Simulation summary

Mg$_{3}$Te$_{2}$Se [Cmc2$_{1}$] | HSE06 hybrid DFT | theoretical band gap: 3.31 eV
Mg24Zn7TiTe32 [P-43m] | r2SCAN+rVV10 (remark: the magnetic order is undecided) | net magnetization: 0.03 Bohr magnetons per atom
BiO(NO3) [Pcca] | the RPA on parting layers (on PBEsol's orbitals, with r2SCAN+D4's spacing and relaxation) | RPA exfoliation energy: 15.6 meV/Å^2
wurtzite-derived Mg2SbN3 [Cmc21] | HSE06 hybrid DFT | theoretical band gap: 2.77 eV
Be$_{2}$AuRu [Fm-3m] | r2SCAN meta-GGA | formation energy from the elements: -0.27 eV/atom
GdBaO$_{2}$ (0001) surface [R-3m] | r2SCAN+rVV10 | workfunction: 2.91 eV
Y$_{8}$N$_{7}$ [Fm-3m] | r2SCAN meta-GGA | formation energy from the elements: -1.81 eV/atom
In$_{7}$BiSe$_{20}$ [Cm] | r2SCAN+rVV10 | cell volume per atom: 28.1 Å3/atom
triclinic ErBi₁₇Sc₆O₃₆ [P1], spin-paired calculation | r2SCANh | volumetric mass density: 7.96 g/cm^3
CaGdMg2 [Fm-3m] | r2SCAN+rVV10 | formation energy from the elements: -0.08 eV/atom
Ga$_{2}$PdBaGe (112) surface [I4mm] | r2SCAN meta-GGA (remark: on the Ge side of (112), O next to Ba and Ge, H to Ge) | final-state energy for H$_{2}$O dissociation onto adjacent sites (r2SCAN): -0.68 eV
TiGdSbO$_{6}$ [P312] | HSE06 hybrid DFT | theoretical band gap: 4.62 eV
Cd$_{3}$AuK [Cmcm] | r2SCAN meta-GGA | net magnetization: 0.00 Bohr magnetons per atom
ordered SiSe$_{0.75}$S$_{0.25}$ (010) surface [Pmn2$_{1}$] | r2SCAN meta-GGA (remark: perhaps lowered by a distortion) | surface energy σ: 0.10 J/m2
La2ZrSe5 [Pnma], neutral La vacancy | r2SCAN meta-GGA | total magnetic moment difference (cell with one vacancy minus perfect cell): 0.00 μB
Al$_{4}$Pt$_{5}$Pd$_{4}$ (001) surface [I4/m], slab: large | r2SCAN meta-GGA | r²SCAN adsorption energy of F: -1.943 eV
Bi$_{2}$AgRbO$_{4}$ [C2/m] | optB86b-vdW | cell volume per atom: 20.4 Å3/atom
Al$_{2}$Co (311) surface [Fd-3m], spin polarization neglected | r2SCAN meta-GGA | surface energy σ: 1.99 J/m2
Sr$_{10}$O$_{25}$P$_{6}$ (10-12) surface [P-6] | r2SCAN meta-GGA (remark: may be polar) | surface energy σ: 0.84 J/m2
Mg6GaSn2 [P-62m], (20-21) surface | r2SCAN meta-GGA | surface energy σ: 0.74 J/m2
WHfO$_{4}$ (11-1) surface [P2/c] | r2SCAN meta-GGA (remark: perhaps lowered by a distortion) | surface energy σ: 0.87 J/m2
Tm2S3 [P21/m], (10-2) surface | r2SCAN meta-GGA | surface energy σ: 0.77 J/m2
NbTlO$_{4}$ (010) surface [P2/c] | r2SCAN meta-GGA | surface energy σ: 0.61 J/m2
Ga$_{8}$Cu$_{3}$Ca$_{3}$ [Immm], H at an interstitial site | r2SCAN meta-GGA | H binding energy (one added atom): 0.15 eV | excess volume of the cell with one added H atom over the pristine cell: 0.6 Å³ | change in total magnetization of the cell upon insertion of one H atom: 0.00 μB
Al$_{2}$ZnTe$_{4}$ [I-4] | HSE06 with spin-orbit coupling where it matters, at 300 K | valence-band DOS effective mass m$_{d}$* from HSE06: 0.65 m0
IrGe [Pnma], interstitial F | r2SCAN meta-GGA | F binding energy (one added atom): -0.16 eV | excess volume of the cell with one added F atom over the pristine cell: 17.8 Å³ | change in total magnetization of the cell upon insertion of one F atom: 0.00 μB
Fe$_{4}$La$_{2}$Ba$_{6}$O$_{15}$ [Cc], P at an interstitial site | r2SCAN+U (remark: with the framework broken) | P binding energy (one added atom): -1.51 eV
Ti$_{3}$Ca$_{2}$O$_{8}$ [C2/m] | a hybrid's calculation of manganese's light (HSE06 ΔSCF on r2SCAN+U's structure, scaled to measurement) | E$_{em}$(Mn²⁺): 1.799 eV
SbS [P-3m1] | r2SCAN+D4 | net magnetization: 0.00 Bohr magnetons per atom
ordered NiSn$_{0.75}$Si$_{0.25}$ (10-3) surface [P2$_{1}$/m], spin polarization neglected | r2SCAN meta-GGA (remark: perhaps lowered by a distortion) | surface energy σ: 0.99 J/m2
ReSc$_{6}$O$_{12}$ [R-3], start: r²SCAN | DFT (r2SCAN) | starting DFT (r2SCAN) gap for G0W0: 0.44 eV
H-type La2Si2O7 [P-1] | r2SCAN meta-GGA | elongation of the Wulff polyhedron: 1.097 | flatness of the equilibrium crystal shape: 1.02 | Wulff area fraction of the main facet family: 32 % | ⟨γ⟩_Wulff: 0.81 J/m2 | formation energy of a 5 nm nanoparticle: -3.394 eV/atom | Wulff shape sphericity Ψ: 0.83